CsTiP2O7 (P21/c): theory against experiment

Volume
- calculated, r2SCAN+U: 14.74 Å³/atom
- measured: 14.48 Å³/atom (153 K, diffraction)